Simulation summary

r2SCAN predicts that ordered Rb0.5Li0.5F (space group Cmcm) has a formation energy from the elements of -3.01 eV per atom. AM05 gives intermetallic ScTa2Zn6 (space group P6/mmm) (remark: doubtful: it includes the strain energy of another functional's geometry) a formation energy from the elements of -0.10 eV per atom. In experiments on PtGe (Pnma), the formation enthalpy is -91 kJ/mol (by direct synthesis calorimetry). AM05 gives platinum germanide (PtGe) (space group R-3m) a formation energy from the elements of -0.40 eV per atom. PBEsol predicts that LuInS2 (space group P63/mmc) has a formation energy from the elements of -1.40 eV per atom. r2SCAN+D3(BJ)-ATM predicts that barium silver gold fluoride (BaAgAuF6) (space group C2) has a formation energy from the elements of -2.18 eV per atom. r2SCAN+SOC predicts that SnPb5SiC (space group I-4) (remark: doubtful: it includes the strain energy of another functional's geometry) has a formation energy from the elements of 0.60 eV per atom. r2SCAN gives hafnium niobium molybdenum nitride (HfNbMo2N4) (space group P3m1) a formation energy from the elements of -0.86 eV per atom. rVV10 predicts that WMoS2Se2 (space group P-6m2) has a formation energy from the elements of -0.73 eV per atom. r2SCAN gives intermetallic Ti4Rh (space group R-3m) a formation energy from the elements of -0.40 eV per atom. PET-MAD-S 1.6 (machine-learned potential) predicts that cesium rubidium rhodium chloride (Cs2RbRhCl6) (space group Fm-3m) has a formation energy from the elements of -1.76 eV per atom. PBEsol predicts that Ba2Cd2Au4ZnAg (space group C222) has a formation energy from the elements of -0.45 eV per atom. MACE-MPA-0+D3(BJ) (machine-learned potential) gives lanthanum silver telluride (LaAgTe2) (space group P-421m) a formation energy from the elements of -0.97 eV per atom. HSE06 gives francium silver gold sulfide (Fr2Ag5AuS4) (space group C2/m) (remark: doubtful: it includes the strain energy of another functional's geometry) a formation energy from the elements of -0.51 eV per atom. r2SCAN gives B3AlP2Sb2 (space group P3m1) a formation energy from the elements of 0.14 eV per atom. rev-vdW-DF2 predicts that intermetallic ZrPdAl (space group P63/mmc) has a formation energy from the elements of -0.68 eV per atom. mBEEF predicts that Cd3MgO4 (space group Pmmm) has a formation energy from the elements of -1.55 eV per atom.